Simulation summary

With DFT (PBEsol), we obtain for Ag substituting for Hg in Cs2HgS2 (P21/c) (1 in 6) a unit-cell parameter a of 4.453 Å, a b of 10.16 Å, a cell length c of 7.941 Å, a mean distance between the dopant and its 2 nearest neighbours of 2.274 Å and a relative change in volume per atom of -0.667 %.
Calculations on the (100) face of As2 Pd2 Sr1 (No. 129) (9.0 Å film) with PET-OMAD-S (machine-learned potential) yield a surface energy per unit area of 0.75 J/m2.
Calculations on ordered Si1.5Ge0.5C (No. 6) with PET-OMat-S (machine-learned potential) yield a volume of 13.8 Å³ per atom.
Calculations on Nb3 O6 Sr1 (No. 160) with SevenNet-0 (machine-learned potential) yield a volume of 12.5 Å³ per atom.
Calculations on the (010) face of Fe3 Mn2 (No. 69) (5.9 Å film) with DFT (PBEsol) (remark: doubtful) yield a mean NN distance of 2.369 Å, a distance between the top and bottom atomic planes of the slab of 3.920 Å and a shortest interatomic distance of 2.328 Å.
With DFT (PBEsol), we obtain for a substitutional N impurity at the S site in La1 O1 S1 (No. 64) (25% N) a unit-cell parameter a of 12.93 Å, a b of 5.789 Å, a cell length c of 5.788 Å, an average distance from the impurity site to its closest neighbour of 1.670 Å and a relative change in volume per atom of -4.528 %.
With DFT (PBE), we obtain for a substitutional Nb impurity at the Zr site in B1 C2 Hf2 Zr1 (No. 156) (1 in 4) a mean density of states in a window of roughly ±0.4 eV centred on E_F of 0.248 states/eV per atom.
In experiments on bulk In (I4/mmm), the band gap is 0 eV (a metal, no gap). Calculations on the (110) face of bcc In (21.5 Å film) with DFT (PBE) yield a theoretical energy gap of 0.00 eV.
Calculations on the (010) face of 1T'-TaTe2 (7.2 Å film) with DFT (PBEsol) yield a WF of 4.94 eV.
Calculations on Al2 Cu1 Pt2 (No. 156) with DFT-LDA yield a mean density of states in a window of roughly ±0.4 eV centred on E_F of 0.416 states/eV per atom.
With DFT (PBEsol), we obtain for the (0001) surface of trigonal Te (P3121) (7.9 Å film) (remark: doubtful) a mean NN distance of 2.896 Å and a shortest interatomic distance of 2.896 Å.
With DFT (PBEsol), we obtain for the (001) surface of Al (Fm-3m) (10.0 Å film) (remark: doubtful) a mean density of states in a window of roughly ±0.2 eV centred on E_F of 0.425 states/eV per atom.